Computed values

TlBa2CaCu2O7 (P4/mmm) | r2SCAN+rVV10 | mass density: 6.96 g/cm³ | energy relative to competing phases: 21 meV per atom | E_coh: 4.75 eV atom⁻¹ | density of states at the Fermi energy: 0.19 per eV per atom
PdPS (P213) | DFT (r2SCAN) | mass density: 5.61 g/cm³ | energy relative to competing phases: 81 meV per atom | E_coh: 3.91 eV atom⁻¹ | density of states at the Fermi energy: 0.34 per eV per atom; vs experimental value: PdPS (PdPS type, Pbcn): density 5.23 g/cm³ (298 K, X-ray density)
Cs2NaSbCl6 double perovskite (Fm-3m) | DFT (r2SCAN) | ε∞ (r2SCAN): 3.08
LaAl (Cmcm) | DFT (PBEsol) | logarithmic average phonon frequency ω_log: 11.8 meV | product λ⟨ω²⟩ of EPC constant and mean square phonon frequency: 64 meV²
NbO2Cl (Pnma) | r2SCAN+rVV10 | atomic volume: 16 A^3/atom
LiGa2SbO6 (R3) | DFT (PBE) | CBM effective mass: 0.29 m_0
RbAs4O6Br (F-43m) | hybrid DFT (HSE06) | computed direct band gap: 2.75 eV
SnCl2F2 (tin dichloride difluoride) (Cmce) | rev-vdW-DF2 | ΔHf: -1.8 eV atom⁻¹
NaCaVO4 (Cmcm), temperature: 300 | DFT (r2SCAN) | lattice contribution to the thermal conductivity at room temperature, maximized over direction (Boltzmann equation, r2SCAN functional): 3.59 W/mK | isotopically pure average lattice thermal conductivity at room temperature (r2SCAN, BTE): 2.86 W/mK | r2SCAN BTE 4ph share of heat-carrying phonon scattering at room temperature: 21 % | cutoff MFP giving half of the total lattice thermal conductivity at room temperature by the BTE with the r2SCAN meta-GGA: 6.1 nm | κL along a at room temperature (BTE, r2SCAN): 2.61 W/mK | lattice thermal conductivity along the b axis at room temperature (BTE, r2SCAN): 2.35 W/mK
Na2LiBr3 (P-3m1) | r2SCAN, at 300 K with vibrations | mean atomic volume at room temperature (r²SCAN, lattice vibrations included): 25.51 A^3/atom
K2TlAs5S9 (P1) | an optimally tuned hybrid (PBE-based, with a spin-orbit correction) | min. direct gap minus Eg (optimally tuned hybrid DFT): 0.03 eV
Lu2NiSn6 (Cmmm) | DFT (r2SCAN) | ΔHf: -0.4 eV atom⁻¹
KHfSe2 (R-3m), wavelength: 633, thickness: 10 | r2SCAN, for the best-conducting or the mean polarisation | lowest plasmon energy (best-conducting or mean polarization): 1.68 eV | interband onset energy (interband ε₂ = 1, best-conducting or average polarisation): 1.99 eV
PbBr2 (P-62m) | r2SCAN+rVV10 (remark: without LO-TO splitting) | highest Γ-point phonon frequency: 159 cm⁻¹
SrCdGeO4 (I-4) | hybrid DFT (HSE06) | ΔHf: -1.9 eV atom⁻¹
orthorhombic silver thiocyanate (Pnnm) | DFT (r2SCAN) | atomic volume: 20 A^3/atom; vs experimental value: volume 20.16 Å³/atom (diffraction)
LiCuCN2 (Cmme) | DFT (r2SCAN) | optical dielectric constant: 3.91 | lowest zone-centre optical mode frequency: 26 cm⁻¹ | highest phonon frequency at Γ with the non-analytical term correction: 2235 cm⁻¹
Li2AlSn4 (P4/mbm) | DFT (r2SCAN) | mass density: 5.54 g/cm³ | energy relative to competing phases: 81 meV per atom | E_coh: 2.94 eV atom⁻¹ | density of states at the Fermi energy: 0.38 per eV per atom
BaPtGa3 (I4mm) | r2SCAN+rVV10 | ΔHf: -0.7 eV atom⁻¹
Ba2HgCdTe4 (P2_1/m) | r2SCAN+rVV10 | atomic volume: 37 A^3/atom
cubic germanium selenide | r2SCAN+D4 | magnetic moment per atom: 0.0 μB/atom
BaPd2S4 (P2_1/m) | r2SCAN+rVV10 with independent particles and HSE06's gap, where absorption reaches 1 per μm (remark: by direct transitions alone, 0.28 eV above the indirect gap) | photon energy at α = 1 × 10⁴ cm⁻¹: 2.05 eV
AgPd2Te3Se3 (R3) | DFT (LDA) | atomic volume: 21 A^3/atom
Cs2CdGeTe4 (I-42m) | r2SCAN+rVV10 | magnetic moment per atom: 0.0 μB/atom